1. orthorhombic HfMo₅ (#65): r2SCAN a-axis lattice constant 4.502 Å, unit-cell parameter b 9.648 Å, lattice parameter c 4.513 Å, ρ 11.15 g/cc, average nearest-neighbor distance 2.736 Å
2. monoclinic C₃H₉ClSn (#11), at 2 GPa: HSE06+D3 a-axis lattice constant 5.905 Å, unit-cell parameter b 7.516 Å, lattice parameter c 6.481 Å, ρ 2.301 g/cc, average nearest-neighbor distance 1.255 Å, minimum distance from H to its nearest neighbors 1.085 Å
3. CB4Cl6O (R3m), at 1 GPa: HSE06+D3 a-axis lattice constant 10.81 Å, lattice parameter c 7.326 Å, ρ 1.908 g/cc, average nearest-neighbor distance 1.609 Å, minimum distance from Cl to its nearest neighbors 1.738 Å, longest Cl–X distance (X = first-shell neighbor) 1.745 Å; vs observed: CB4Cl6O (R3m) at ambient pressure: a = 11.15, c = 7.586 Å (292 K, diffraction)
4. orthorhombic CaZrO₃ (#62), +0.8% (010) biaxial strain: HSE06 a-axis lattice constant 5.809 Å, unit-cell parameter b 7.976 Å, lattice parameter c 5.626 Å, ρ 4.569 g/cc, average nearest-neighbor distance 2.148 Å, minimum distance from Zr to its nearest neighbors 2.094 Å; vs observed: CaZrO3 (perovskite, Pnma): a = 4.02 Å (pseudocubic cell, on the paper's own axes); unstrained CaZrO3 (perovskite type, Pnma): density 4.621 g/cm³ (X-ray cell volume)